DFT results

Compound & Symmetry & Theory & Bulk modulus [GPa] & experiment \\
\hline
Pt$_{7}$Ga & Fm$\bar{3}$m & GFN1-xTB (tight binding) & 184 & - \\
Ti3VO8 & P-4m2 & PET-OMat-S (machine-learned potential) & 174 & - \\
Sn$_{2}$Ag & Fm$\bar{3}$m & MACE-MPA-0 (machine-learned potential) & 51 & - \\
SnVS$_{4}$ & P$\bar{3}$m1 & vdW-DF & 27 & - \\
GeHfO$_{4}$ & P2$_{1}$ & SevenNet-0 (machine-learned potential) & 101 & GeHfO4 (I41/a): bulk modulus 242 GPa (high-pressure angle-dispersive powder X-ray diffraction) \\
AlCu$_{2}$ScO$_{4}$ & P$\bar{3}$m1 & SevenNet-l3i5 (machine-learned potential) & 148 & - \\
In$_{2}$YN$_{3}$ & P$\bar{3}$m1 & PET-MAD-S 1.6 (machine-learned potential) & 167 & - \\
wurtzite BeSe & P6$_{3}$mc & PBE+D2 & 83 & BeSe (F-43m): bulk modulus 92.2 GPa \\
Pt2Pd2GeSi3 & Pm & PET-OMat-S (machine-learned potential) & 150 & - \\
CrNbC2 & P-6m2 & PET-OMat-S (machine-learned potential) & 288 & - \\
Ni$_{4}$PtFe$_{3}$ & P4/mmm & MACE-MPA-0 (machine-learned potential) & 202 & - \\
HfGe$_{5}$N$_{8}$ & R$\bar{3}$m & PET-OMat-S+D3(BJ) (machine-learned potential) & 206 & - \\
AlGaNP & Pmm2 & MACE-MPA-0 (machine-learned potential) & 101 & - \\
B$_{4}$N$_{3}$P & P$\bar{6}$m2 & PBE+D3(BJ) & 107 & - \\
Fe2Co7Mn & P3m1 & PET-OMat-S (machine-learned potential) & 79 & - \\
β-Li$_{3}$Sb & - & PBE & 33 & - \\